Computed values

Ni$_2$Pd (Immm) | DFT-r2SCAN | Ni local moment: 0.91 Bohr magnetons | Pd local moment: 0.29 Bohr magnetons
CuSe$_3$O$_9$ (Cc) | r²SCAN+U | Cu local moment: 0.74 Bohr magnetons
Ni(VO)$_2$(PO$_4$)$_2$·4H$_2$O (I4/m) | r²SCAN+U | Ni local moment: 1.72 Bohr magnetons | V local moment: 0.73 Bohr magnetons
Cm6HfO12 (R-3) | DFT-r2SCAN | magnetic moment per Cm site: 6.13 Bohr magnetons
EuZn$_2$As$_2$ (P$\bar{3}$m1) | DFT-r2SCAN | Eu local moment: 6.83 Bohr magnetons; vs experiment: ordered moment = 7.33 μB (single crystal, for Eu, 4 K, single-crystal neutron diffraction)
MgRh$_2$Pt$_8$ (C2/m) | DFT-r2SCAN | Rh local moment: 0.39 Bohr magnetons
TlPu(AsO$_4$)$_2$ (C2/m) | r²SCAN+U | Pu local moment: 2.79 Bohr magnetons
Co$_5$Ir (C2/m) | DFT-r2SCAN | Ir local moment: 0.80 Bohr magnetons
LiCaCd$_2$F$_8$ (Pmmm) | DFT-r2SCAN | Cd local moment: 0.04 Bohr magnetons
EuAl$_2$Se$_4$ (Cccm) | r²SCAN+rVV10 | Eu local moment: 6.92 Bohr magnetons
CsCeS$_2$ (P6$_3$/mmc) | r²SCAN+rVV10 | Ce local moment: 0.99 Bohr magnetons
BaNi2Ir (R-3m) | DFT-r2SCAN | Ni local moment: 0.31 Bohr magnetons | Ir local moment: 0.31 Bohr magnetons
V$_4$GaGeN$_2$ (P$\bar{6}$m2) | DFT-r2SCAN | Ga local moment: 0.03 Bohr magnetons
AgTi$_2$S$_4$ (C2/m) | DFT-r2SCAN | Ti local moment: 0.21 Bohr magnetons
SrMgPdGa (R3m) | DFT-r2SCAN | Pd local moment: 0.03 Bohr magnetons | Ga local moment: 0.05 Bohr magnetons
FeNiRh$_4$Al$_2$ (P4/mmm) | DFT-r2SCAN | Fe local moment: 3.44 Bohr magnetons | Ni local moment: 1.06 Bohr magnetons | Rh local moment: 0.56 Bohr magnetons
BaGdO$_3$ (R$\bar{3}$c) | DFT-r2SCAN | Gd local moment: 6.64 Bohr magnetons | O local moment: -0.28 Bohr magnetons
TlCu$_2$F$_8$ (I422) | DFT-r2SCAN | Cu local moment: 0.39 Bohr magnetons
Fe$_2$RhCu (P4/mmm) | DFT-r2SCAN | Fe local moment: 3.14 Bohr magnetons | Rh local moment: 0.76 Bohr magnetons | Cu local moment: 0.14 Bohr magnetons
Cs3MoF6 (Fm-3m) | r²SCAN+U | Mo local moment: 1.74 Bohr magnetons | F local moment: 0.03 Bohr magnetons
Rb$_4$NaCe$_3$S$_8$ (R$\bar{3}$m) | r²SCAN+rVV10 | Ce local moment: 0.40 Bohr magnetons
NaCeNiSe$_3$ (P2$_1$/m) | r²SCAN+rVV10 | Ce local moment: 0.72 Bohr magnetons | Ni local moment: 1.12 Bohr magnetons
Rb$_2$NpF$_6$ (P$\bar{3}$1m) | DFT-r2SCAN | Np local moment: 2.58 Bohr magnetons
Mn$_2$CoB$_2$ (Cmmm) | DFT-r2SCAN | Mn local moment: 2.71 Bohr magnetons | Co local moment: 1.74 Bohr magnetons | B local moment: -0.11 Bohr magnetons